Compound & Symmetry & System & Method & Remark & Result & lab value \\
\hline
Zr2PbBaO6 & Pmm2, no. 25 & - & DFT-PBEsol & - & electron effective mass m* 0.61 m_e & - \\
indium sesquitelluride & - & freestanding sheet, +2% in-plane biaxial strain & PBEsol+D3(BJ) & doubtful & DOS near EF (about ±0.2 eV) 0.404 states/eV per atom & - \\
1T-stannic selenide & P-3m1, no. 164 & - & PBE+D3(BJ) & without LO-TO splitting & highest Γ-point phonon frequency 240 cm-1 & - \\
Pd2CeSi2 & I4/mmm, no. 139 & - & LAK & - & density of states at the Fermi level 1.265 states/eV per atom; spin polarization near EF 62.62 %; largest on-site spin moment 0.761 μB & ordered moment = 0.66 μB (for Ce) \\
PbAl2BaO6 & R32, no. 155 & 4.5 GPa & DFT-PBEsol & - & calculated energy band gap 0.00 eV & - \\
GaPb & R-3m, no. 166 & - & optB86b-vdW & doubtful & total-energy difference E − E_I-4m2 -70.16 meV atom⁻¹ & - \\
cubic strontium tin oxide & Pm-3m, no. 221 & +2% strain along the [001] axis, no transverse cell relaxation & PET-MAD-S 1.6+D3(BJ) (machine-learned potential) & - & E_strain 5.119 meV atom⁻¹; σ (uniaxial, tension positive) 5.962 GPa & - \\
InSc3N4 & C2/m, no. 12 & (001)-plane biaxial strain: -2% & DFT-PBE & - & calculated smallest valence-to-conduction band gap at the same k-point 1.508 eV & - \\
Ga5PtW2 & P4/mmm, no. 123 & - & PET-OMat-S (machine-learned potential) & - & lowest optical phonon frequency at Γ (imaginary shown as negative) -69.19 cm-1 & - \\
platinum ditelluride & - & freestanding sheet & DFT-PBE & doubtful & electron effective mass m* 0.21 m_e & - \\
Ga2PdLi & Fm-3m, no. 225 & (001)-plane biaxial strain: +1.6% & DFT-r2SCAN & - & cell volume per atom 14.4 Å^3/atom & unstrained Ga2PdLi (Fm-3m): volume = 13.87 Å³/atom (diffraction) \\
NbFePb2O6 & Pmm2, no. 25 & - & PET-OMat-S (machine-learned potential) & - & cell volume per atom 14.5 Å^3/atom & - \\
GeSi5 & Pmma, no. 51 & 4.5 GPa & AM05 & doubtful & electron effective mass m* 0.25 m_e & - \\
4H-carborundum & - & (11-20)-plane biaxial strain: +2%, cell clamped out of plane & DFT-PBEsol & - & electron effective mass m* 0.35 m_e & unstrained SiC (4H, P63mc): electron mass = 0.4 m_e (per valley with 3 valleys, used for Richardson constant on (0001)) \\
Si7C3 & R3m, no. 160 & (0001)-plane biaxial strain: +0.75% & GFN1-xTB (tight binding) & - & DOS near EF (about ±0.2 eV) 0.102 states/eV per atom; E_strain 1.185 meV atom⁻¹; average in-plane stress (tensile positive) 1.768 GPa & - \\
InGaAsSb & Pmm2 & on the lattice of InAlAsSb & DFT-PBEsol & - & lowest optical phonon frequency at Γ (imaginary shown as negative) 46.96 cm-1 & - \\
ZrSi3O8 & C2/m, no. 12 & - & DFT-PBE & - & hole effective mass (harmonic mean over directions) 1.640 m_e & - \\
Si3C & P21/m & - & DFT-r2SCAN & - & calculated density 2.588 g/cm³; average nearest-neighbour interatomic distance 2.017 angstrom; lattice parameter a 5.779 angstrom; b lattice parameter 3.576 angstrom; cell length c 5.979 angstrom; interaxial angle β in the conventional cell 90.86 degrees & - \\
WNbSe2Te2 & P-6m2, no. 187 & - & rev-vdW-DF2 & - & cell volume per atom 23.5 Å^3/atom & - \\
HfZrCrN3 & P3m1 & - & SCAN & not the ground state; doubtful: it includes the strain energy of another functional's geometry & E_form -1.59 eV/atom & - \\
bismuth oxysulphide & R-3m, no. 166 & - & PBE+D3 & - & calculated energy band gap 1.19 eV & - \\
RuAl & P4/mmm & on the lattice of RuNi & DFT-PBEsol & - & average nearest-neighbour interatomic distance 2.564 angstrom; mean distance between the aluminum site and the 12 closest atoms 2.564 angstrom & - \\
Ge2SiC & Pmm2, no. 25 & - & GFN1-xTB (tight binding) & - & cell volume per atom 17.9 Å^3/atom & - \\
MoCaSr2O6 & Fm-3m, no. 225 & - & DFT-PBE & - & calculated energy band gap 2.12 eV & MoCaSr2O6 (P21/c): band gap = 2.7 eV (powder, diffuse reflectance) \\